DFT results

| crystal | symmetry | case | functional | calculated minimum direct energy gap [eV] | lab value |
|---|---|---|---|---|---|
| KC | P-62m, hexagonal | - | HSE06 | 4.915 | - |
| WSSe | R3m, rhombohedral | at 4 GPa | rev-vdW-DF2 | 1.869 | WSSe (alloy, P63/mmc): optical gap 1.77 eV (1 layer, micro-photoluminescence peak) |